DFT results

We ran DFT (r2SCAN) on TaN2 (Pcca, orthorhombic) and found that its largest atomic magnetic moment is 0.24 Bohr magnetons, its volume magnetization μ0M is 0.00 T and its absolute value of the spin polarization at EF is 0.00 %.

We ran DFT (r2SCAN) on ZrTi6Sn4 (R-3m) and found that its largest atomic magnetic moment is 0.72 Bohr magnetons, its volume magnetization μ0M is 0.00 T, its absolute value of the spin polarization at EF is 0.00 % and its ferromagnetic stabilization energy relative to the lowest competing magnetic order is -5 meV per magnetic atom.

When NaFeW2O8 (P2/c, monoclinic) is calculated with r2SCAN+U, the largest atomic magnetic moment is 3.96 Bohr magnetons, the volume magnetization μ0M is 0.00 T and the ferromagnetic stabilization energy relative to the lowest competing magnetic order is -1 meV per magnetic atom. When it is measured, the ordered moment is 4.5 μB (single crystal, for Fe, 1.6 K, single-crystal neutron diffraction).

We ran DFT (r2SCAN) on VMnP2 (P-3m1, trigonal) and found that its largest atomic magnetic moment is 3.07 Bohr magnetons, its volume magnetization μ0M is 0.00 T, its absolute value of the spin polarization at EF is 0.00 % and its ferromagnetic stabilization energy relative to the lowest competing magnetic order is -23 meV per magnetic atom.

We ran r2SCAN+U on Mn16AsO31 (Fmm2) and found that its largest atomic magnetic moment is 2.78 Bohr magnetons, its volume magnetization μ0M is 0.63 T, its absolute value of the spin polarization at EF is 100 % and its ferromagnetic stabilization energy relative to the lowest competing magnetic order is -22 meV per magnetic atom.

When Ag7CoCr8Zr8S32 (Fmm2, orthorhombic) is calculated with DFT (r2SCAN) (remark: the magnetic order is undecided), the largest atomic magnetic moment is 2.80 Bohr magnetons, the volume magnetization μ0M is 0.00 T and the ferromagnetic stabilization energy relative to the lowest competing magnetic order is -18 meV per magnetic atom.

When NdMnIrSi2 (I-4m2, tetragonal) is calculated with DFT (r2SCAN) (remark: 4f moments left out), the largest atomic magnetic moment is 3.30 Bohr magnetons, the volume magnetization μ0M is 0.00 T, the absolute value of the spin polarization at EF is 0.00 % and the ferromagnetic stabilization energy relative to the lowest competing magnetic order is -97 meV per magnetic atom.

We ran OFR2 on Hf4N3 (R3m) (remark: the magnetic order is undecided) and found that its largest atomic magnetic moment is 0.09 Bohr magnetons, its volume magnetization μ0M is 0.08 T and its absolute value of the spin polarization at EF is 46 %.